Calculated properties

Experimentally, Cu2ZnSnS4 (I-4) has a volume of 20.02 Å³/atom (293 K, diffraction). kesterite-type CZTS was studied in PET-OMat-S (machine-learned potential), where its cell volume per atom equals 20.3 Å^3/atom.